Simulation summary

1. Sc4FeAl3 [P4/mmm]: DFT (r2SCAN) calculated band gap 0.00 eV
2. W2MoCo3 [Pmm2], under 1.5 GPa pressure: DFT (PBEsol) calculated band gap 0.00 eV
3. MoSe2 [P-6m2]: DD-RSH-CAM calculated band gap 1.86 eV; vs observed: MoSe2 (P-6m2): optical gap = 1.57 eV (film, 1 layer, 300 K, micro-photoluminescence)
4. C2HCl5 [Pnma], at 1.5 GPa: optB88-vdW calculated band gap 4.02 eV
5. ordered Hf0.75Ti0.25O2 [Pmmm], under 3 GPa pressure: DFT (r2SCAN) calculated band gap 2.07 eV
6. RePt3 [P6_3/mmc]: LDA+SOC calculated band gap 0.00 eV
7. V4Nb2MoWTe16 [Amm2]: optB88-vdW calculated band gap 0.00 eV
8. La2Ni2O7 [Fd-3m]: mTASK calculated band gap 0.62 eV
9. Sn4ZnSe2Te3 [R3m], using the Sn4CdSe2Te3 cell parameters: hybrid DFT (HSE06) calculated band gap 0.51 eV
10. MgMnTeO6 [P312], under 4 GPa pressure: DFT-LDA (remark: not the ground state) calculated band gap 0.83 eV
11. TiSn2O6 [P-31m]: evGW0@PBEsol calculated band gap 4.45 eV
12. PbZrO3 [R-3c], [1-100]–[0001] shear strain: +4.5%: revTPSS calculated band gap 2.31 eV
13. MgZnS2 [Pmc21], -2.4% uniaxial strain along [010]: M05-2X calculated band gap 6.01 eV
14. AgZnCdTlS4 [C2]: DFT (r2SCAN) calculated band gap 0.70 eV
15. Mn2MoN [R3m]: N12 calculated band gap 0.00 eV
16. Mg4BiSe2Cl [I4/mmm]: hybrid DFT (HSE06) calculated band gap 1.42 eV